Compound; Space group; System; Method; Result; experimental value
Cu12Zn3Sn; P4/mmm, No. 123; at 16 GPa; DFT-PBEsol; electronic density of states near the Fermi level (within about 0.4 eV) 0.265 states/eV per atom; -
Ru2Si3Ge; Pn-3m, No. 224; -; MACE-MPA-0 (machine-learned potential); minimum optical phonon frequency ω_min at the Γ point (imaginary modes negative) -46.29 1/cm; -
AgHg5Cu; I4mm; -; MACE-MPA-0 (machine-learned potential); enthalpy of formation 0.13 eV/atom; -
Co; P4132; -4.5% biaxial strain in the (110) plane; DFT-PBEsol; mean atomic volume 10.1 Å3/atom; unstrained Co (Fm-3m): volume = 11.13 Å³/atom (291 K, diffraction)